{"compound": "W3Mo", "space_group": "No. 10", "system": "uniaxially strained by +0.75% along [100]", "method": "DFT-PBEsol", "lattice constant a [Å]": 2.757, "unit-cell edge length b [Å]": 4.435, "unit-cell parameter c [Å]": 5.211, "density [g/cm³]": 17.14, "mean nearest-neighbour distance [Å]": 2.721, "shortest bond length from W to its first coordination sphere [Å]": 2.720}
{"compound": "NiCdO4", "space_group": "No. 74", "method": "DFT (LDA)", "ΔE_f [eV/atom]": -0.71}
{"compound": "ReO3-type aluminium trifluoride", "system": "uniaxially strained by +3% along [001], zero transverse strain", "method": "SCAN", "stress along the uniaxial loading direction (positive for tension) [GPa]": 8.911}
{"compound": "YScTa2Ga4As4", "space_group": "No. 21", "method": "DFT-r2SCAN", "DOS near E_F (about ±0.4 eV) [states/eV per atom]": 0.389}
{"compound": "demicheleite-(Br) (BiSBr)", "space_group": "Pnma", "system": "+1.5% biaxial strain in the (100) plane", "method": "PBE+D3(BJ)", "atomic volume [Å3/atom]": 27.3, "experimental value": "unstrained BiSBr (Pnma): volume 26.00 Å³/atom (diffraction)"}
{"compound": "titanium(IV) oxide-II", "space_group": "No. 60", "method": "RPBE", "remark": "doubtful: it includes the strain energy of another functional's geometry", "ΔE_f [eV/atom]": -2.79, "experimental value": "TiO2 (phase not stated): formation enthalpy -944 kJ/mol, or -3.261 eV/atom (298 K)"}
{"compound": "CSi2O6", "space_group": "No. 5", "method": "DFT-r2SCAN", "CBM effective mass [m0]": 0.52}
{"compound": "TaTi2C3", "space_group": "P-6m2", "method": "DFT-r2SCAN", "remark": "doubtful: it includes the strain energy of another functional's geometry", "ΔE_f [eV/atom]": -0.77}
{"compound": "MgAgCu", "space_group": "No. 74", "system": "uniaxially strained by +1% along [010]", "method": "PW91", "theoretical band gap E_g [eV]": 0.00}
{"compound": "InBP2", "space_group": "No. 187", "method": "rev-vdW-DF2", "ΔE_f [eV/atom]": 0.97}
{"compound": "WC-type molybdenum mononitride", "space_group": "No. 187", "method": "DFT-PBE", "atomic volume [Å3/atom]": 10.2, "experimental value": "MoN (P63mc): volume 10.01 Å³/atom (diffraction)"}
{"compound": "Ti6GaPb", "space_group": "No. 187", "system": "uniaxially strained by +3% along [11-20], zero transverse strain", "method": "PET-OMat-S (machine-learned potential)", "E_strain [meV atom⁻¹]": 5.995, "stress along the uniaxial loading direction (positive for tension) [GPa]": 3.406}